DFT results

| Crystal | Space group | Theory | E_form [eV per atom] | measured |
|---|---|---|---|---|
| K₂Hg₃Cd₃Po₄Te₃ | P3, no. 143 | r2SCAN+rVV10 | -0.45 | - |
| K₃Pb₅ThF₁₇ | P1, no. 1 | r²SCAN | -3.03 | - |
| YInSe2 | R-3m | r2SCAN+rVV10 | -1.50 | - |
| MgGa₂SnN₄ | I4̄2m, no. 121 | r²SCAN | -0.53 | - |
| Mo₂O₃ | P6₃22, no. 182 | r2SCAN+U | -1.82 | - |
| MgSc₄Ti₁₁N₁₇ | P1, no. 1 | r²SCAN | -1.90 | - |
| Mo₅P₄Te₂ | R3m, no. 160 | r2SCAN+D4 | -0.58 | - |
| K₅Te | Pmmn, no. 59 | r²SCAN | -0.49 | - |
| YTaB₄ | P6/mmm, no. 191 | r²SCAN | -0.79 | - |
| Mn₃FeSi₄ | R3, no. 146 | r²SCAN | -0.32 | - |
| Sm₂BiTe | R3̄m, no. 166 | r²SCAN | -1.43 | - |
| Sc₃Si₅ | P6̄2m, no. 189 | r²SCAN | -0.62 | Sc3Si5 (AlB2 type, P6/mmm): formation enthalpy -569 kJ/mol (298 K) |
| Mn₅GeO₁₂ | Cmmm, no. 65 | HSE06 | -1.64 | - |
| Bi₆MoO₁₂ | R3̄, no. 148 | r²SCAN | -1.48 | - |
| ordered Sn₀.₇₅Ge₀.₂₅ | P4̄, no. 81 | r²SCAN | 0.05 | - |
| Ba2LuTaS6 | P21/c | HSE06 | -1.90 | - |
| M'-type YTaO₄ | - | HSE06 | -3.40 | formation enthalpy -2067 kJ/mol, or -3.571 eV/atom (M' monoclinic, powder, 298 K, oxide melt solution calorimetry with literature oxide enthalpies) |
| Cu2MnIn | Fm-3m | r²SCAN | -0.06 | - |
| Li₆Cd₅SnSb₄ | I4̄, no. 82 | r2SCAN+rVV10 | -0.43 | - |
| Mg₇B₁₀O₂ | R3̄m, no. 166 | r²SCAN | -0.75 | - |
| Ti2SnC MAX phase | P63/mmc | GGA-PBEsol | -0.81 | - |
| Ag₂NiTeO₅ | C2/m, no. 12 | r2SCAN+U | -0.90 | - |
| K₂TlZn₆Sc₃O₁₂ | C2/m, no. 12 | r²SCAN | -2.24 | - |
| ordered Zr₀.₂₅Ti₀.₇₅O₂ | I4̄2d, no. 122 | HSE06+D3 | -3.27 | - |